Computed values

Crystal  Space group  Case  Method  Atomic volume [Å3/atom]  expt.
Pb2SbVO6  Amm2  biaxially strained by +2.25% in the (100) plane  PET-MAD-S 1.6 (machine-learned potential)  18  -
antiperovskite GaMn3C  -  spin-paired calculation  DFT (PBEsol)  10  GaMn3C (Pm-3m): volume 11.83 Å³/atom (diffraction)
Ge5Si  Imm2  -3% uniaxial strain along [100]  DFT (PBEsol)  22  -
NiGdSb  F-43m  -  MACE-MPA-0 (machine-learned potential)  22  -
La2ScCr  Pmm2  -  DFT-LDA  24  -
AlIn2As3  P3m1  -  PET-MAD-S 1.6 (machine-learned potential)  27  -
GaTlPAs  P3m1  -  DFT (PBEsol)  25  -
LaF3  P63/m  -  PET-OMat-S (machine-learned potential)  17  LaF3 (P-3c1): volume 13.74 Å³/atom (diffraction)
Al2O3  R3m  biaxially strained by -3% in the (0001) plane  r2SCAN meta-GGA  9  unstrained Al2O3 (R-3c): volume 8.50 Å³/atom (diffraction)
wurtzite LiF  -  -  PET-OMat-S (machine-learned potential)  10  LiF (Fm-3m): volume 8.17 Å³/atom (diffraction)
Rb2O6IBr  Cm  -  MACE-MPA-0 (machine-learned potential)  20  -
ZnMgO2  Pmc21  -1.6% axial strain in the [100] direction  r2SCAN meta-GGA  12  -
TaGe  F-43m  -  DFT (PBE)  25  -
MoWC  P3m1  -4.5% axial strain in the [1-100] direction  WC  12  -
GaInAs2  P3m1  biaxially strained by -0.8% in the (0001) plane  DFT (PBEsol)  25  -
LaMg2  Immm  -  PET-MAD-S 1.6 (machine-learned potential)  28  LaMg2 (Fd-3m): volume 28.27 Å³/atom (diffraction)
Ba2RuTaO6  P4/mmm  -  DFT (PBEsol)  13  -
MnPtGa  P63/mmc  -0.8% biaxial strain in the (0001) plane  DFT-LDA  14  unstrained MnPtGa (P63/mmc): volume 15.08 Å³/atom (diffraction)
GaB2Sb3  Cc  -  SevenNet-l3i5+D3(BJ) (machine-learned potential)  21  -
Ga3NO3  P63/m  biaxially strained by +2.4% in the (10-10) plane  GFN1-xTB (tight binding)  14  -
AuLi2Sb  F-43m  -  r2SCAN+D4  17  volume 16.71 Å³/atom (diffraction)
Sn3Ge2C9  R3m  at 1 GPa  rev-vdW-DF2  12  -
GeZn2PAs  P4mm  -  PET-OMat-S (machine-learned potential)  21  -
M'-type TaYO4  -  -  MACE-MPA-0 (machine-learned potential)  13  volume 12.21 Å³/atom (diffraction)
Sr2NbSnO6  P4/m  -  MACE-MPA-0 (machine-learned potential)  14  -
BiSbTe  P3m1  +1.5% axial strain in the [1-100] direction  PET-MAD-S 1.6 (machine-learned potential)  35  -
MoNb3S2Se6  P3m1  -  rev-vdW-DF2  21  -
Ga2ZnNa6  R-3m  -  PET-MAD-S 1.6 (machine-learned potential)  26  -
GeHf2N4  Pm  -  DFT (PBEsol)  15  -
RhRu  R-3m  -  DFT (PBEsol)  13  -
Mg2CaSb2  P-3m1  biaxially strained by -0.75% in the (0001) plane  MS2  28  unstrained Mg2CaSb2 (P-3m1): volume 28.51 Å³/atom (diffraction)
PtTiSi  F-43m  -  DFT (PBEsol)  17  -